First-principles data

With PBE0+D3(BJ)-ATM, we obtain for the rutile titania (110) surface (film thickness 16.2 Å) a calculated lowest direct band-gap energy E<sub>dir</sub> of 3.935 eV. In experiments on bulk TiO2 (rutile, P42/mnm), the smallest direct gap is 3.2 eV.
With DFT-PBE, we obtain for Y2TaNbO8 (P2) a calculated energy band gap of 3.59 eV.
Calculations on Fe<sub>2</sub>PtPd (I4/mmm) with PET-OMat-S (machine-learned potential) yield a bulk modulus B of 64 GPa.
Calculations on a neutral In vacancy in CuInSSe (Pmm2) (32-atom cell, from the pure elements) with SevenNet-0 (machine-learned potential) yield a ΔE<sub>f</sub> of 2.21 eV.
With MACE-MPA-0 (machine-learned potential), we obtain for IrPd (P4/mmm) a V/N of 14.7 Å³ per atom.
With DFT-PBEsol, we obtain for the (010) surface of CoAs (Pnma) (3.4 Å film) a D(E) averaged from about 0.4 eV below to about 0.4 eV above E<sub>F</sub> of 0.698 states/eV per atom.
With PBE+D3(BJ), we obtain for a 2D form of Janus SnSSe (1L) a calculated energy band gap of 0.92 eV. Experimentally, SnSSe (alloy, P-3m1) has a band gap of 1.59 eV (nanostructure, diffuse reflectance).
With DFT-PBE, we obtain for the (111) surface of PtCu3 (Pm-3m) (6.5 Å film) (remark: doubtful) a D(E) averaged from about 0.2 eV below to about 0.2 eV above E<sub>F</sub> of 0.348 states/eV per atom.
With DFT-r2SCAN, we obtain for the NbCrGe (10-10) surface (P-62m) (film thickness 17.4 Å) (remark: doubtful) a D(E) averaged from about 0.2 eV below to about 0.2 eV above E<sub>F</sub> of 0.654 states/eV per atom.
Calculations on the (100) surface plane of Li<sub>2</sub>CaSiO<sub>4</sub> (lithium calcium silicate) (I-42m) (film thickness 12.6 Å) with DFT-PBEsol yield an electron affinity (EA) of 2.96 eV.
Calculations on the (100) surface of ZnO (P42/mnm) (8.3 Å film) with DFT-PBEsol yield an electron affinity (EA) of 4.57 eV. In experiments on ZnO (P63mc), the electron affinity is 4.35 eV (approximate).
Calculations on CsRbPtCl<sub>6</sub> (F-43m) with MACE-MPA-0 (machine-learned potential) yield an aggregate shear-wave velocity V<sub>S</sub> of 1.293 km s⁻¹ and a Debye temperature from elastic constants of 133.7 K.
Calculations on a sheet of MoReS4 (Cm) (1 layer) with DFT (LDA) yield a work function of 4.79 eV.
With revPBE, we obtain for a neutral missing Ga atom (v<sub>Ga</sub>) (next to 3 N) in Ga<sub>3</sub>AlN<sub>3</sub>As (P3m1) (32-atom host supercell, chemical potentials taken from the elemental phases) (remark: doubtful: it includes the strain energy of another functional's geometry) a ΔE<sub>f</sub> of -1.09 eV.
Calculations on the ReRu<sub>3</sub> (0001) surface (P6<sub>3</sub>/mmc) (film thickness 8.7 Å) with DFT-PBE yield a mean nearest-neighbour distance of 2.568 Å, a separation of the film's two opposite outermost atomic planes of 6.369 Å and a shortest nearest-neighbor distance of 2.556 Å.
With DFT-PBEsol, we obtain for a neutral Li interstitial in zinc-blende GeC (F-43m) (32-atom cell) (remark: doubtful) a total spin moment m<sub>s</sub> of the cell of 0.312 Bohr magnetons and a maximum local spin moment of 0.003 Bohr magnetons.
With HSE06@PBE, we obtain for the (001) surface plane of HfZrO<sub>4</sub> (HZO) (P2<sub>1</sub>/m) (film thickness 21.4 Å) (remark: doubtful: the cells may differ in a second way, such as a distortion that only some of them made, so their differences needn't come from the stated change) a calculated energy band gap of 5.51 eV.
Calculations on the VW<sub>2</sub> (001) surface (Fmmm) (film thickness 19.5 Å) with PET-OMAD-S (machine-learned potential) yield a surface energy γ of 3.27 J/m2.
Calculations on a sheet of BN (P-6m2) (3 layers) with revPBE yield an ionization potential (IP) of 5.69 eV.
Calculations on a Sc-for-Zr substitution (Sc<sub>Zr</sub>) in Hf<sub>3</sub>Zr<sub>2</sub>N<sub>5</sub> (R-3m) (dopant: Sc, 25%) with DFT-PBEsol yield a lattice constant a of 3.190 Å, a length of lattice vector c of 39.14 Å, an average distance from the dopant site to its 6 nearest neighbors of 2.258 Å and a relative change in volume per atom of -0.594 %.
Calculations on a neutral N vacancy (next to 3 Al and 3 Sc) in ScInAl2N4 (R3m) (32-atom cell) with DFT-PBE yield a mean radial displacement of the defect's first coordination shell (positive outward) of 0.052 Å and a greatest distance moved by any host atom of 0.074 Å.
With optB88-vdW, we obtain for a neutral missing Pt atom (v<sub>Pt</sub>) in Li<sub>2</sub>PtSb (F-43m) (32-atom host supercell, chemical potentials taken from the elemental phases) (remark: doubtful: it includes the strain energy of another functional's geometry) a ΔE<sub>f</sub> of 1.21 eV.
With DFT-PBE, we obtain for InAlPSb (R3m) a formation energy per atom of -0.15 eV per atom.
Calculations on a 2D form of VOBr (vanadium(III) oxybromide) with DFT-HSE06 yield a maximum local spin moment of 1.517 Bohr magnetons.